1. lead titanium tin oxide (Pb2TiSnO6) (#99), uniaxial strain ε = -3.6% along [001]: LDA ⟨ε_⊥⟩ 0.907 %
2. HgMg2SeTe2 (P3m1): GW (G0W0 from PBE) computed lowest direct bandgap 0.886 eV
3. CdO (cadmium oxide) (#136): vdW-DF atomic volume 18.5 Å³/atom [observed: CdO (Fm-3m): volume 12.95 Å³/atom (diffraction)]
4. LaB6 (lanthanum hexaboride) (#221): r²SCAN atomic volume 10.2 Å³/atom [observed: volume 10.26 Å³/atom (diffraction)]
5. ordered AlSe0.5S0.5 (#187), at a pressure of 4 GPa: SevenNet-l3i5+D3(BJ) (machine-learned potential) atomic volume 20.9 Å³/atom
6. intermetallic Ag5CuSn6 (#164), (0001) in-plane biaxial strain of -1.5%, no out-of-plane cell relaxation: LDA nearest-neighbor distance averaged over all atoms 2.695 Å, shortest Sn–neighbor distance in the first coordination shell 2.667 Å, longest Sn bond length in the first coordination shell 2.804 Å
7. intermetallic RhCu2Al6 (#12), at a pressure of 5 GPa: GGA-PBEsol (remark: doubtful) N(E) within ~0.2 eV of E_F 0.285 states/eV per atom
8. sodium vanadium oxide (NaV2O5) (#59), at a pressure of 12 GPa: PBE0 largest atomic spin magnetic moment 0.604 Bohr magnetons
9. intermetallic HfTa3 (#65), uniaxial strain ε = -1.5% along [001]: LAK computed E_g 0.00 eV
10. ordered Ge0.5Si0.5CrSe3 (#146): revPBE hole effective mass m_h* harmonically averaged over directions 2.036 m₀, largest atomic spin magnetic moment 2.854 Bohr magnetons
11. SnO2 (C2221): vdW-DF-cx (remark: doubtful: it includes the strain energy of another functional's geometry) ΔE_f -1.13 eV per atom [observed: SnO2 (P42/mnm): formation enthalpy -580.8 kJ/mol (298 K, combustion calorimetry)]
12. rock-salt lead selenide (#225): GGA-PBE polycrystalline longitudinal sound velocity 3.247 km/s, polycrystalline transverse sound velocity 1.860 km/s, elastic Debye temperature θ_D 198.2 K [observed: longitudinal speed of sound 3200 m/s (300 K, ultrasonic pulse-echo), transverse speed of sound 1750 m/s (300 K, ultrasonic pulse-echo), Debye temperature 138 K (200 K, calorimetric)]